DFT results

| Compound | Space group | Case | Method | Remark | Result | observed |
|---|---|---|---|---|---|---|
| ZrTi3O8 | C222 | +1.5% uniaxial strain along [010] | PBEsol+U | - | mean electron effective mass 0.75 electron masses | - |
| CuIn2 | Amm2, orthorhombic | under an applied pressure of 1.5 GPa | DFT-PBEsol | - | volume 20.9 Å³ per atom | - |
| SrCdH4 | Cmc2_1, orthorhombic | under an applied pressure of 2 GPa | PET-OMat-S (machine-learned potential) | - | volume 12.6 Å³ per atom | - |
| ZrTi2PtSi4 | Pm | - | PET-OMat-S (machine-learned potential) | - | bulk modulus 119 GPa | - |
| Sc2V | P-6m2, hexagonal | - | PW91 | - | net magnetic moment 0.33 μB per atom | - |
| Ta5P6 | P6_3/mcm, hexagonal | +2.25% (10-10) biaxial strain | MACE-MPA-0 (machine-learned potential) | - | energy relative to the unstrained cell 11.07 meV/atom; mean in-plane stress, positive in tension 4.672 GPa | - |
| Y5Ni2Sb | I4/mcm, tetragonal | - | DFT-PBE | - | volume 24.5 Å³ per atom | - |
| Sr2ZrPbO6 | P4/mmm, tetragonal | - | SevenNet-l3i5 (machine-learned potential) | - | lowest optical phonon at the zone centre (negative if imaginary) -88.04 cm⁻¹ | - |
| InAl4P5 | R3m, rhombohedral | - | DFT-PBE | - | mean electron effective mass 0.34 electron masses | - |
| CsPbI2Br | P4/mmm, tetragonal | - | DFT-r2SCAN | doubtful: it includes the strain energy of another functional's geometry | formation energy -1.39 eV per atom | - |
| CoPS3 | C2, monoclinic | - | r2SCAN+rVV10 | not the ground state; doubtful | largest spin moment on one atom 2.265 μB | CoPS3 (monoclinic layered, C2/m): ordered moment = 3.36 μB (single crystal, for Co, 4 K, single-crystal neutron diffraction) |
| AgIn | P-3m1, trigonal | - | DFT-r2SCAN | doubtful: the k-mesh, or the interpolation on it, may be too coarse | density of states within about 0.2 eV of the Fermi level 0.272 states/eV per atom; mean Fermi velocity 10.55 10⁵ m/s | - |
| GeSi3O8 | P312, trigonal | ordered, space group P312, 38% unlike pairs | DFT-PBEsol | - | formation energy -2.46 eV per atom | - |
| HfN | P6_3/mmc, hexagonal | +2.4% axial strain along [0001] at fixed cross-section | DFT-PBEsol | - | mean distance to the nearest neighbour 2.276 Å; shortest distance from N to its first shell of neighbours 2.276 Å; longest distance from N to its first shell of neighbours 2.276 Å | - |
| BaPbSn2O6 | Amm2, orthorhombic | +1.6% biaxial strain parallel to (001), zero out-of-plane strain | PET-OMat-S (machine-learned potential) | - | energy relative to the unstrained cell 6.829 meV/atom; mean in-plane stress, positive in tension 4.512 GPa | - |
| NiCuAl2 | P4/mmm, tetragonal | - | DFT-PBE | - | density of states within about 0.2 eV of the Fermi level 0.235 states/eV per atom; mean Fermi velocity 8.853 10⁵ m/s | - |